Calculated properties

| compound | symmetry | method | volume [Å³ per atom] | experiment |
|---|---|---|---|---|
| α-TeO2 | P41212, #92 | r2SCAN | 15.1 | volume 14.66 Å³/atom (diffraction) |
| Mn15Si17O48 | P1 | r2SCAN+U | 11.6 | - |
| orthorhombic Rb2Pd3Se4 | Fmmm, #69 | r2SCAN | 27.5 | - |
| triclinic CsHg4In2Ga3Se6S6 | P1, #1 | r2SCAN | 27.1 | - |